HSEsol run on Ag-Sn compound AgSn2 [#225], -0.8% biaxial strain in the (111) plane (remark: without LO-TO splitting) finished: highest Γ-point phonon frequency = 124 cm^-1
r2SCAN run on VAl [Cmmm] (remark: without LO-TO splitting) finished: highest Γ-point phonon frequency = 340 cm^-1
PBEsol run on Ba2 Mn1 O6 Te1 [#225] (remark: not the ground state; without LO-TO splitting) finished: highest Γ-point phonon frequency = 565 cm^-1
r2SCAN run on calcium oxide (Ca4O3) [#215] (remark: without LO-TO splitting) finished: highest Γ-point phonon frequency = 398 cm^-1
PET-OMat-S (machine-learned potential) run on Hg2 S1 Te3 Zn2 [#6] (remark: without LO-TO splitting) finished: highest Γ-point phonon frequency = 221 cm^-1
optB88-vdW run on fluorite-type AuIn2 (remark: without LO-TO splitting) finished: highest Γ-point phonon frequency = 115 cm^-1
PBEsol run on Pt6CuSb [Fm-3m] (remark: without LO-TO splitting) finished: highest Γ-point phonon frequency = 200 cm^-1
HSE06 run on Mg2C3 (magnesium sesquicarbide) [#12], +3.6% uniaxial strain along [001] (remark: without LO-TO splitting) finished: highest Γ-point phonon frequency = 1742 cm^-1
r2SCAN run on Bi1 In4 N2 P1 [#156] (remark: without LO-TO splitting) finished: highest Γ-point phonon frequency = 591 cm^-1
PET-MAD-S 1.6 (machine-learned potential) run on HgZn3TeSe3 [Pm] (remark: without LO-TO splitting) finished: highest Γ-point phonon frequency = 215 cm^-1
MACE-MPA-0 (machine-learned potential) run on Au-Zn compound AuZn4 [#71], on the lattice of AuAg4 (remark: without LO-TO splitting) finished: highest Γ-point phonon frequency = 102 cm^-1
r2SCAN run on Sc-Ir-Ga compound ScIr2Ga [#225] (remark: without LO-TO splitting) finished: highest Γ-point phonon frequency = 291 cm^-1
BEEF-vdW run on potassium aluminum fluoride (K2AlF6) [#164] (remark: without LO-TO splitting) finished: highest Γ-point phonon frequency = 522 cm^-1
PET-OMat-S (machine-learned potential) run on strontium aluminum oxide (Sr2Al2O5) [#12] (remark: without LO-TO splitting) finished: highest Γ-point phonon frequency = 718 cm^-1
SevenNet-l3i5 (machine-learned potential) run on Ag1 Mg1 O6 Se2 [#12], +1.2% uniaxial strain along [100] (remark: without LO-TO splitting) finished: highest Γ-point phonon frequency = 850 cm^-1
SevenNet-l3i5 (machine-learned potential) run on rubidium cadmium indium fluoride (RbCdInF6) [#149] (remark: without LO-TO splitting) finished: highest Γ-point phonon frequency = 434 cm^-1
r2SCAN run on Zr3Co [Cmcm], +1.5% shear strain between [010] and [001] (remark: without LO-TO splitting) finished: highest Γ-point phonon frequency = 217 cm^-1
rVV10 run on Br1 Te1 Y1 [#59], +1% biaxial strain in the (001) plane (remark: without LO-TO splitting) finished: highest Γ-point phonon frequency = 187 cm^-1
PET-MAD-S 1.6 (machine-learned potential) run on tin titanium fluoride (SnTiF6) [#225] (remark: without LO-TO splitting) finished: highest Γ-point phonon frequency = 590 cm^-1
GFN1-xTB (tight binding) run on C1 Ge4 Sn3 [#156], at 3 GPa (remark: without LO-TO splitting) finished: highest Γ-point phonon frequency = 680 cm^-1
r2SCAN run on InSb (indium antimonide) [#63], +3.6% biaxial strain in the (010) plane (remark: doubtful: the k-mesh, or the interpolation on it, may be too coarse; without LO-TO splitting) finished: highest Γ-point phonon frequency = 153 cm^-1; vs experiment: unstrained InSb (zinc blende, F-43m): highest zone-centre phonon 180 cm⁻¹ (Raman spectroscopy)
PET-OMAD-S+D3(BJ) (machine-learned potential) run on chalcopyrite silver gallium selenide, +1.6% uniaxial strain along [110] (remark: without LO-TO splitting) finished: highest Γ-point phonon frequency = 248 cm^-1; vs experiment: unstrained AgGaSe2 (I-42d): highest zone-centre phonon 252.1 cm⁻¹ (polarised infrared spectroscopy)
PBEsol run on Ba1 N2 Sr4 Te2 [#12] (remark: without LO-TO splitting) finished: highest Γ-point phonon frequency = 444 cm^-1
MACE-MPA-0 (machine-learned potential) run on barium lanthanum hafnium oxide (BaLaHf2O5) [#123] (remark: without LO-TO splitting) finished: highest Γ-point phonon frequency = 525 cm^-1